Computed values

With LDA, we obtain for Au replacing Pb in K₂PbSeTe (P1̄) (1 in 6) (remark: doubtful: it includes the strain energy of another functional's geometry) a ΔE_sub of 1.08 eV.
With HSE06, we obtain for a (1 1 1)-oriented La₆NiSn₂ surface (Fm3̄m) (17.6 Å film) a D(E) averaged from about 0.2 eV below to about 0.2 eV above E_F of 0.895 states/eV per atom.
Calculations on a neutral missing Se atom (site 2 of 4) in HfZr₂TaSe₈ (P2/m) (24-atom cell, from the pure elements) with rVV10 yield a formation energy E_f of 3.55 eV.
With PBEsol, we obtain for the (010) surface of Pt2GeBi (Pbcm) (3.6 Å film) an E_vac − E_F of 4.63 eV.
Calculations on a neutral S vacancy (site 1 of 2) in Pb4S2SeTe (Pm) (32-atom cell) with HSE06 yield a calculated widest band gap in the vicinity of the Fermi level of 0.440 eV and a calculated gap between the highest occupied and lowest unoccupied levels of 0.440 eV.
Calculations on ordered GaSb₀.₇₅As₀.₂₅ (Cm) with r2SCAN yield a D(E) averaged from about 0.4 eV below to about 0.4 eV above E_F of 0.033 states/eV per atom and a ΔH_mix relative to GaAs (P63mc) and GaSb (P63mc) of 26.64 meV atom⁻¹.
Calculations on a film with its surfaces parallel to the (100) planes of Na₄InBr₅ (about 14 Å thick ({310} on the underlying cubic axes)) with PBEsol yield a conduction band minimum below the vacuum level of 1.98 eV.
Calculations on Cd replacing Ni in 2H-barium nickel trioxide (P6₃/mmc) (1 in 6) with DSH (remark: doubtful) yield a calculated widest band gap in the vicinity of the Fermi level of 1.353 eV.
Calculations on a (1 1 0)-oriented CoCuInBi surface (Pmc2₁) (12.9 Å film) with BEEF-vdW (remark: doubtful: it includes the strain energy of another functional's geometry) yield a surface energy σ of 0.66 J m-2.
With HISS+SOC, we obtain for a (1 1 0)-oriented BaSn₂O₃ surface (C2/c) (15.0 Å film) an ionisation energy of 4.87 eV.
Calculations on the (11-20) surface of La4InGa3 (R-3m) (8.0 Å film) with PBEsol (remark: doubtful: the cell's symmetry or starting geometry may have kept it from a lower structure) yield an E_vac − E_F of 3.30 eV.
With OFR2, we obtain for P replacing Ge (site 2 of 5) in Sn₂Ge₅ (P1̄) (1 in 20) a D(E) averaged from about 0.4 eV below to about 0.4 eV above E_F of 0.148 states/eV per atom.
Calculations on La₅AuSn₂ (Pbam) with r2SCAN yield a lattice constant a of 8.355 Å, a unit-cell edge length b of 13.02 Å, a lattice parameter c of 4.883 Å, a mass per unit volume of 7.057 g/cm^3, a mean nearest-neighbour distance of 3.168 Å and a min. internuclear distance of 3.021 Å.
Calculations on FeNb₂Te₅S (Cm) with rVV10 yield a total magnetic moment per atom of 0.25 μB/atom.
Calculations on the (010) surface of NaMoO3F (P21/m) (7.4 Å film) with MS2 (remark: doubtful: it includes the strain energy of another functional's geometry) yield a surface energy σ of 0.36 J m-2.
With PET-OMat-S (machine-learned potential), we obtain for Ni₆Co₂CuIn₆ (R3̄) a volume per atom of 16.1 Å^3/atom.
Calculations on the (110) surface of FeCo4Al3 (P4/mmm) (10.0 Å film) with PET-OMat-S (machine-learned potential) yield a surface energy σ of 2.14 J m-2.
With PBEsol, we obtain for a (0 1 0)-oriented Ba₃Sc₂Bi₄ surface (C2/m) (4.9 Å film) an ionisation energy of 3.65 eV.
Calculations on a (1 0 0)-oriented La₂Rh₂In surface (P4/mbm) (11.4 Å film) with PBEsol yield an E_vac − E_F of 2.62 eV.
With vdW-DF2, we obtain for the (100) surface of SrNbNO2 (I4cm) (8.3 Å film) a calculated minimum direct band gap of 1.833 eV. In the lab, bulk SrNbNO2 (perovskite, I4/mcm) shows a band gap of 1.8 eV (powder, UV-vis diffuse reflectance spectroscopy).
Calculations on a (112̄0)-oriented MoNiCu surface (P6̄m2) (10.2 Å film) with HSE06 yield a D(E) averaged from about 0.2 eV below to about 0.2 eV above E_F of 0.701 states/eV per atom.
Calculations on Ta₂NbMo₃ (P4/mmm) with r2SCAN yield a lattice constant a of 3.215 Å and a lattice parameter c of 9.669 Å.
With BEEF-vdW, we obtain for Hf replacing Zr in ZrTaC₂ (R3̄m) (1 in 8) (remark: doubtful: it includes the strain energy of another functional's geometry) a ΔE_sub of -0.18 eV.
Calculations on the (100) surface of BaMg2AgSi (I4mm) (6.8 Å film) with r²SCAN+SOC yield a D(E) averaged from about 0.2 eV below to about 0.2 eV above E_F of 0.602 states/eV per atom.